Computed values

Q: What does r²SCAN give for YbGa3 in P6_3/mmc?
A: The atomic volume is 19 Å³/atom.

Task: estimate the r2SCANh result for Cs8PtSn7I8O48 in P312.
Answer: atomic volume 18 Å³/atom

Q: What does HSE06+D3 give for CsBeSbSiTe2 in P222_1?
A: The atomic volume is 30 Å³/atom.

Task: estimate the HSE06 result for Ga5IrSi3O15 in P-1.
Answer: atomic volume 12 Å³/atom

Task: estimate the r2SCAN+rVV10 result for ZnNb5S12 in P2/c.
Answer: atomic volume 20 Å³/atom

Q: What does r2SCAN+rVV10 give for Cu2HgSnTe3S in Cm?
A: The atomic volume is 27 Å³/atom.

Task: estimate the r2SCAN+U result for WSiO5 in P4/n.
Answer: atomic volume 12 Å³/atom

Q: What does r²SCAN give for TlMg5Cd2InSe8 in P2/m?
A: The atomic volume is 28 Å³/atom.

Q: What does r²SCAN give for GdLu3O6 in Ia-3?
A: The atomic volume is 14 Å³/atom.

Task: estimate the HSE06 result for Ba2CaH2O2 in I4/mmm.
Answer: atomic volume 19 Å³/atom

Task: estimate the r²SCAN result for Sc2OsGa in Fm-3m.
Answer: atomic volume 17 Å³/atom

Q: What does r2SCAN+rVV10 give for CaY2Te4 in Pnma?
A: The atomic volume is 37 Å³/atom.

Task: estimate the r²SCAN result for MnCdZn14Ge16As24P8 in P1.
Answer: atomic volume 22 Å³/atom

Task: estimate the r²SCAN result for thenardite-type cadmium orthosilicate.
Answer: atomic volume 13 Å³/atom

Q: What does HSEsol give for Hf2N2Po in C2/c?
A: The atomic volume is 19 Å³/atom.

Task: estimate the r²SCAN result for Tl2TiF6 in P6_3mc.
Answer: atomic volume 17 Å³/atom

Task: estimate the r²SCAN result for half-Heusler MnPdTe.
Answer: atomic volume 21 Å³/atom

Task: estimate the r²SCAN result for InReN2 in Imma.
Answer: atomic volume 19 Å³/atom

Q: What does r²SCAN give for Bi3GeVMoO12 in P21/m?
A: The atomic volume is 16 Å³/atom.

Task: estimate the r²SCAN result for SmHf2Rh3 in P4/mmm.
Answer: atomic volume 19 Å³/atom

Task: estimate the r2SCAN+D4 result for Nb2CI2 in P-3m1.
Answer: atomic volume 22 Å³/atom

Q: What does r2SCAN0 give for Ba26YO26N in I4mm?
A: The atomic volume is 21 Å³/atom.

Task: estimate the r²SCAN result for CdInGaGeN4 in I-4.
Answer: atomic volume 13 Å³/atom

Task: estimate the HSE06 result for lanthanum(III) tungstate in Pbcn.
Answer: atomic volume 24 Å³/atom

Task: estimate the r²SCAN result for Hf5TiC6 in C2/m.
Answer: atomic volume 12 Å³/atom

Q: What does HSE06 give for aluminate sodalite Sr4Al6O12Se?
A: The atomic volume is 18 Å³/atom.

Task: estimate the r2SCAN+rVV10 result for Cs2CdZnBi2 in Ibam.
Answer: atomic volume 36 Å³/atom

Task: estimate the r²SCAN result for pyroxene-type BiGaO3.
Answer: atomic volume 14 Å³/atom

Q: What does r2SCAN+rVV10 give for indium monophosphide in Pnnm?
A: The atomic volume is 26 Å³/atom.
As measured, InP (F-43m) has a volume of 25.03 Å³/atom (diffraction).

Q: What does r²SCAN give for CsDyRh4Ge4 in P4/mmm?
A: The atomic volume is 21 Å³/atom.

Task: estimate the r2SCAN+rVV10 result for Li8Ba3Ca3Si4N12 in C2/m.
Answer: atomic volume 12 Å³/atom

Q: What does r2SCAN+U give for MoTeO6 in P2/c?
A: The atomic volume is 12 Å³/atom.